L12 Pd₃Cr was studied in r2SCAN, where its magnetization M equals 0.00 μB per atom.
As measured, unstrained AlFeCo2 (Heusler, Fm-3m) has a saturation moment per atom of 1.3 μB (polycrystal, 4.2 K, SQUID magnetometry). Within optB88-vdW, L21 AlFeCo₂ (+1.5% uniaxial strain along [111]) is found to have a magnetization M of 1.24 μB per atom.
Within HSEsol, Al₂NiCo (Cm) (on the lattice of PtNiAl2) is found to have a magnetization M of 0.38 μB per atom.
In experiments on unstrained NbCo2Al (Fm-3m), the saturation moment per atom is 0.3375 μB. Heusler NbCo2Al (Fm-3m) (+1.6% biaxial strain in the (001) plane) was studied in WC, where its magnetization M equals 0.47 μB per atom.